First-principles data

r2SCAN+rVV10 gives ZrTi2O6 (space group P-31m) a magnetic moment per atom of 0.00 μ_B/atom.
r2SCAN+rVV10 gives Ni2SbTe2 (space group R3m) a formation energy of -0.28 eV atom⁻¹.
In experiments on YF3 (Pnma), the formation enthalpy is -1718.4 kJ/mol (298 K). r2SCAN predicts that YF3 (space group Cmcm) has a formation energy of -4.46 eV atom⁻¹.
r2SCAN predicts that Si12O23 (space group P1) has a formation energy of -2.94 eV atom⁻¹.
r2SCAN predicts that CsKMg2F6 (space group P63/mmc) has a computed min. direct gap of 7.44 eV.
HSE06 predicts that ScOF (space group C2/m) has a computed band gap Eg of 6.51 eV.
Experiment gives LaCrO3 (Pnma) a band gap of 3.21 eV (powder). HSE06 gives orthorhombic perovskite LaCrO3 a computed min. direct gap of 4.44 eV.
r2SCAN predicts that CaGa2SiO6 (space group P21/c) has an electron effective mass for density of states calculations of 0.39 m₀, an electron effective mass in the lightest direction of 0.37 m₀, an electron effective mass in the heaviest direction of 0.41 m₀, an interband spacing to the next-higher band at the electron band edge of 2.27 eV, a valence-band DOS effective mass of 5.26 m₀ and a smallest principal effective mass of holes of 3.29 m₀.
HSE06+D3 predicts that LiSi2P3 (space group Imm2) has a V/N of 18.1 Å3/atom.
r2SCAN, from the Fermi surface gives Zr13Ni3Cu17Al (space group P1) a direction-averaged plasma frequency of 1.42 eV.
r2SCAN predicts that Rh3PbSn2 (space group P-62m) has a phonon-limited electrical resistivity at room temperature in the lowest-resistivity direction of 3.13 μΩ-cm, a maximum-to-minimum directional resistivity ratio of 15.83, a r2SCAN electron-phonon resistivity at 77 K in the Ziman approximation of 1.58 μΩ-cm, a temperature coefficient of resistivity (TCR) due to electron-phonon scattering at room temperature, calculated with r2SCAN of 0.35 % per K, a r2SCAN Drude scattering time τ at room temperature of 21.5 fs and a ħω_p (r²SCAN) of 5.22 eV.
In experiments on RbGeCl3 (P21/m), the optical gap is 3.9 eV (powder, UV-visible absorption edge). HSE06 predicts that RbGeCl3 (space group P21/m) has a computed band gap Eg of 4.60 eV.
r2SCAN gives KBiF4 (space group Pmmn) a ρ_calc of 5.30 g cm⁻³, an energy relative to competing phases of 20 meV per atom and an E_coh per atom of 3.88 eV atom⁻¹.
r2SCAN predicts that Bi2HgSe2Cl4 (space group C2/m) has a formation energy of -0.85 eV atom⁻¹.
r2SCAN gives SrHg2 (space group P6/mmm) a magnetic moment per atom of 0.00 μ_B/atom.
r2SCAN+rVV10 predicts that Ba2HgBi (space group Fm-3m) has a magnetic moment per atom of 0.00 μ_B/atom.
r2SCAN predicts that PdAu2 (space group I4/mmm) has a magnetic moment per atom of 0.00 μ_B/atom.
r2SCAN+rVV10 gives Rb2(IO3)(NO3) (space group Pmn21) a formation energy of -1.07 eV atom⁻¹.
r2SCAN predicts that beta-NbON has a mean refractive index change per unit pressure of 0.65 10⁻³ per GPa, a maximum stress-optic coefficient of 11.72 per TPa, a largest longitudinal-mode acousto-optic figure of merit of 4.97 10⁻¹⁵ s³/kg and a largest Brillouin scattering figure of merit n⁷p²/ρv of 925 10⁻⁹ m² s/kg.
PBEsol predicts that ScTa2C3 (space group P-3m1) has a ρ(300 K) of 20.4 μΩ-cm.
PBEsol gives Li2WO4 (space group P-1) (window: 700 1400) an absolute Raman efficiency of the dominant line in the 700–1400 cm⁻¹ window of 647.3 10⁻⁹ per cm and steradian, a total Raman efficiency S_tot in the 700–1400 cm⁻¹ window without LO lines of 1206.9 10⁻⁹ per cm and steradian, an area of the dominant Raman band in the 700–1400 cm⁻¹ window normalised to the whole-spectrum area of 30 % and a highest zone-centre vibrational wavenumber excluding the longitudinal-optical (LO) shift of 834 1/cm.
r2SCAN+rVV10 predicts that HfNb2Te2 (space group P4/mmm) has a magnetic moment per atom of 0.00 μ_B/atom.
r2SCAN gives LaIO4 (space group Pc) an ε_inf of 4.44.
r2SCAN, of the electrons alone, at long wavelengths predicts that MgBe2Cl6 (space group C2/m) has a linear birefringence of 0.028 and an optical refractive index of 1.676.